DFT results

Formula	Space group	Case	expt.	Method	Remark	Result
Nb₃Ir	Pm-3n	[111] axis strained uniaxially by +1%	-	MN15-L	-	average DOS within approximately ±0.2 eV of the Fermi level 0.708 states/eV per atom
KSbBr₄	C2/m	-	-	PBEsol+D3	-	bulk modulus 23 GPa
Sc₄AgNi₂Cd	R-3m	-	-	PET-OMat-S (machine-learned potential)	-	atomic volume 18.5 Å³/atom
molybdenum monoboride	I4₁/amd	-	volume 10.23 Å³/atom (diffraction)	MACE-MPA-0 (machine-learned potential)	-	atomic volume 10.4 Å³/atom
Cu₃LaAs₂	P-3m1	-	-	PET-MAD-S 1.6 (machine-learned potential)	-	softest optical mode frequency at q = 0 (negative if unstable) 65.48 cm⁻¹
cadmium(II) telluride	I4/mmm	-	CdTe (F-43m): volume 34.01 Å³/atom (diffraction)	rVV10	-	atomic volume 32.1 Å³/atom
Pb5SnSe6	C2/m	-	-	LDA	-	atomic volume 27.3 Å³/atom
cerium gallate	Pm-3m	-	-	LDA	-	average DOS within approximately ±0.2 eV of the Fermi level 1.963 states/eV per atom; spin polarisation of the electronic states near the Fermi level 100 %; maximum spin magnetic moment on a single atom 0.955 Bohr magnetons
Ni₃Pt₄Cu	P4/mmm	-	-	PBEsol	-	average DOS within approximately ±0.2 eV of the Fermi level 1.353 states/eV per atom; spin polarisation of the electronic states near the Fermi level -42.28 %; maximum spin magnetic moment on a single atom 0.722 Bohr magnetons
PbGeAs2O8	C2/m	-	-	r2SCAN	doubtful	hole eff. mass (directional harmonic avg.) 1.791 m_0
ScBr₂I	C2/m	-	-	HSE06+D3	-	calculated band gap E_g 3.67 eV
AlBNAs	P3m1	-	-	optB86b-vdW	-	average DOS within approximately ±0.4 eV of the Fermi level 0.186 states/eV per atom